## C6H17AsN2O5 (space group P-1)
rVV10 results
remark: doubtful: the cell isn't fully relaxed
atomic volume: 8.3 Å³ per atom
observed: volume = 8.40 Å³/atom (120 K, diffraction)

## Ru6Ga5P (space group Immm, no. 71)
PET-OMat-S (machine-learned potential) results
atomic volume: 13.6 Å³ per atom